{"compound": "LaRu3Si2 (lanthanum ruthenium silicide)", "space_group": "#191", "system": "+2% biaxial strain in the (10-10) plane", "method": "DFT (PBEsol)", "c [angstrom]": 3.645, "volumetric mass density [g/cm3]": 8.273, "mean NN distance [angstrom]": 2.559, "distance from lanthanum to the closest atom in its first coordination shell [angstrom]": 3.191, "longest La–neighbour distance in the first coordination sphere [angstrom]": 3.645, "strain component in the direction normal to (10-10) [%]": -1.859, "lab value": "unstrained LaRu3Si2 (P6/mmm): a = 5.676, c = 3.558 Å (powder XRD at room temperature)"}
{"compound": "ordered Sn0.25Si0.75C", "space_group": "#25", "method": "PET-MAD-S 1.6 (machine-learned potential)", "lowest Γ-point phonon frequency excluding acoustic modes (imaginary reported as negative) [cm^-1]": 172.2}
{"compound": "Li2NiZrO4 (lithium nickel zirconium oxide)", "space_group": "#12", "system": "-0.8% uniaxial strain along [010]", "method": "PW91", "remark": "doubtful", "average electron effective mass [m₀]": 2.30}
{"compound": "TlCl (thallium chloride)", "space_group": "#225", "method": "DFT (PBE)", "calculated VBM–CBM gap [eV]": 2.55, "lab value": "TlCl (Pm-3m): band gap = 3.2 eV (single crystal, luminescence excitation spectra)"}
{"compound": "NbMoAl10 intermetallic", "space_group": "#148", "system": "-3% uniaxial strain along [0001], other dimensions held", "method": "DFT (r2SCAN)", "average DOS within approximately ±0.4 eV of the Fermi level [states/eV per atom]": 0.184}
{"compound": "ordered PtGe0.5Si0.5", "space_group": "#31", "method": "DFT (PBE)", "longest Ge–neighbour distance in the first coordination sphere [angstrom]": 2.999}
{"compound": "SnSi5 (tin silicide)", "space_group": "#156", "method": "DFT (LDA)", "cell volume per atom [Å³ per atom]": 21.9}
{"compound": "Fe2Mo", "space_group": "P63/mmc", "system": "+3% biaxial strain in the (10-10) plane", "method": "PET-OMat-S (machine-learned potential)", "E_strain [meV per atom]": 22.17, "⟨σ_∥⟩ (tension positive) [GPa]": 9.733}
{"compound": "Ga3AsP2O12", "space_group": "#5", "system": "-1.6% biaxial strain in the (001) plane", "method": "DFT (PBEsol)", "remark": "doubtful", "direction-averaged hole mass m_h (harmonic mean) [m₀]": 3.341}
{"compound": "ordered Sn0.6Si0.4", "space_group": "#8", "system": "-3% biaxial strain in the (001) plane", "method": "WC", "calculated VBM–CBM gap [eV]": 0.00}
{"compound": "In5AlSb6 (indium aluminum antimonide)", "space_group": "#71", "method": "DFT (PBE)", "lattice parameter along the a axis [angstrom]": 5.058, "unit cell dimension b [angstrom]": 8.230, "c [angstrom]": 15.88, "volumetric mass density [g/cm3]": 6.689, "mean NN distance [angstrom]": 3.076}
{"compound": "WS2", "system": "sheet", "method": "hybrid DFT (HSE06)", "ionization energy [eV]": 6.05}
{"compound": "Mg2PBr", "space_group": "#160", "system": "-3% biaxial strain in the (11-20) plane", "method": "DFT (PBEsol)", "cell volume per atom [Å³ per atom]": 26.0}
{"compound": "TiCoAgAl intermetallic", "space_group": "#99", "method": "SCAN", "formation enthalpy [eV atom⁻¹]": -0.32}
{"compound": "Ge2P2Te", "system": "nanosheet, +1.2% biaxial strain in its plane", "method": "DFT (LDA)", "remark": "doubtful", "average DOS within approximately ±0.2 eV of the Fermi level [states/eV per atom]": 0.373}
{"compound": "Hf3ZrO8", "space_group": "Pmm2", "system": "+3% uniaxial strain along [010]", "method": "HSE06@PBE", "calculated minimum direct energy gap [eV]": 6.287}